Simulation summary

1. cubic BaO$_{3}$Zr: PBE (remark: doubtful) low-frequency dielectric constant 67.9; vs expt.: static permittivity 36 (cubic perovskite, ceramic, 300 K, dielectric spectroscopy)
2. rhombohedral hafnium zirconium nitride (Hf$_{2}$Zr$_{3}$N$_{5}$) (R$\bar{3}$m): PBE electronic density of states near the Fermi level (within about 0.2 eV) 0.338 states/eV per atom
3. GeSiO4 (C2), -1.5% uniaxial strain along [001]: PBE unit-cell edge length a 5.015 Å, lattice constant b 9.014 Å, c lattice constant 8.387 Å, ρ 2.886 g/cm³, average nearest-neighbor distance 1.653 Å, smallest first-neighbour distance of oxygen 1.614 Å
4. Mn2SSe (R-3m), +1.5% biaxial strain in the (0001) plane: PBEsol net magnetic moment μ 0.00 Bohr magnetons per atom